First-principles data

ordered Ba$_{0.5}$Ca$_{0.5}$TiO$_{3}$ [Amm2, No. 38], in the BaSrTi$_{2}$O$_{6}$ lattice | GLLB-SC | computed E$_{g}$ (direct): 4.186 eV
MoSSe, 2D slab, +1.2% uniaxial strain along the shortest lattice vector | GFN1-xTB (tight binding) | ΔE vs. the undeformed cell: 1.063 meV per atom | 2D uniaxial stress σ (positive in tension): 0.874 N/m
Ga$_{2}$InScO$_{6}$ [Cm, No. 8], (001) in-plane biaxial strain of +1% | SevenNet-0+D3(BJ) (machine-learned potential) | ΔE vs. the undeformed cell: 1.451 meV per atom | mean biaxial stress (tension positive): 1.903 GPa
WGeSi [I4mm] | PET-OMat-S (machine-learned potential) | Voigt–Reuss–Hill shear modulus: 138.1 GPa | Hill-averaged Young's modulus: 332.9 GPa | elastic constant C$_{11}$: 325.9 GPa | elastic constant C$_{12}$: 136.8 GPa | elastic constant C$_{13}$: 91.96 GPa | elastic constant C$_{33}$: 404.0 GPa
Sn$_{11}$Ga [Cm, No. 8], (001) in-plane biaxial strain of -2.4% | PBE+D3(BJ) | density of states within about 0.4 eV of the Fermi energy: 0.457 states/eV per atom
MoVTaP$_{3}$ [P$\bar{6}$, No. 174] | DFT (PBEsol) | computed bandgap: 0.00 eV
TiCoAl [P3m1] | PET-OMat-S (machine-learned potential) (remark: without LO-TO splitting) | highest-frequency Γ mode without LO–TO splitting: 302 cm^-1
Hf3Nb5C2N6 [Amm2], +2% biaxial strain in the (001) plane, other dimensions held | DFT (PBE) | density of states within about 0.4 eV of the Fermi energy: 0.374 states/eV per atom | ΔE vs. the undeformed cell: 17.62 meV per atom | mean biaxial stress (tension positive): 11.98 GPa
Pt3PdSi4 [Pm], +1.5% uniaxial strain along [100], other dimensions held | DFT (PBEsol) | mean nearest-neighbour distance: 2.432 angstrom | shortest Pt–neighbor distance in the first coordination shell: 2.423 angstrom | first-shell Pt bond distance (max.): 2.920 angstrom
AlLu$_{2}$As$_{3}$ [P$\bar{6}$m2, No. 187] | DFT (PBEsol) | density: 7.788 g cm⁻³ | mean nearest-neighbour distance: 2.759 angstrom | unit-cell parameter a: 3.868 angstrom | cell length c: 9.902 angstrom | average distance from the Lu site to its 6 nearest neighbors: 2.811 angstrom
AlSnCoRu [P4mm, No. 99] | MACE-MPA-0 (machine-learned potential) | E$_{f}$: -0.26 eV per atom
PbSi$_{5}$Ge$_{6}$ [P3m1, No. 156] | PET-MAD-S 1.6 (machine-learned potential) | B$_{0}$: 70 GPa
AlBSb2, sheet | DFT-LDA | wavenumber of the lowest-lying optical phonon at the Brillouin zone centre (negative if imaginary): -113.1 cm^-1
SnInAg [Amm2, No. 38] | DFT (PBE) | Fermi-surface average of v$_{F}$: 11.13 10⁵ m/s
CdAl$_{3}$Mg$_{10}$ [Cm, No. 8] | PET-MAD-S 1.6 (machine-learned potential) | wavenumber of the lowest-lying optical phonon at the Brillouin zone centre (negative if imaginary): 55.64 cm^-1
Na3BiSbCl9 [P3m1] | DFT (PBE) | orientationally averaged effective hole mass (harmonic average): 0.710 m0
AlGaO$_{3}$ [R32, No. 155], (0001) in-plane biaxial strain of +1.5% | DFT-LDA | computed bandgap: 3.82 eV; vs experiment: AlGaO3 (alloy, R-3c): band gap 6.45 eV (film, XPS energy-loss onset)
NiPtCoFe [Pmmm, No. 47] | PET-OMat-S (machine-learned potential) | B$_{0}$: 178 GPa
CSi$_{7}$ [Cm, No. 8] | DFT (PBEsol) | density: 2.522 g cm⁻³ | mean nearest-neighbour distance: 2.128 angstrom | unit-cell parameter a: 12.13 angstrom | b: 3.627 angstrom | cell length c: 6.341 angstrom | interaxial angle β in the conventional cell: 100.1 degrees
PbSe, 2D slab, in-plane ε$_{xx}$ = ε$_{yy}$ = -1.2% | optB88-vdW | electron affinity χ: 3.24 eV
CrMo$_{2}$NbN$_{4}$ [P2/m, No. 10], uniaxial strain ε = +1.5% along [100] | DFT (PBEsol) | unit-cell parameter a: 4.943 angstrom | b: 2.815 angstrom | cell length c: 5.538 angstrom | density: 8.465 g cm⁻³ | mean nearest-neighbour distance: 2.118 angstrom | shortest Mo–neighbor distance in the first coordination shell: 2.128 angstrom
W3Mo5 [C2], +2.4% biaxial strain in the (001) plane | PET-OMAD-S (machine-learned potential) | ΔE vs. the undeformed cell: 21.42 meV per atom | mean biaxial stress (tension positive): 9.186 GPa
ordered TiNiGe$_{0.5}$Si$_{0.5}$ [P2$_{1}$/m, No. 11], (010) in-plane biaxial strain of +1% | DFT-LDA | mean atomic volume: 12.8 A^3/atom
SnF$_{2}$Br$_{2}$ [Cmmm, No. 65] | r2SCAN+D3(BJ) | wavenumber of the lowest-lying optical phonon at the Brillouin zone centre (negative if imaginary): 58.25 cm^-1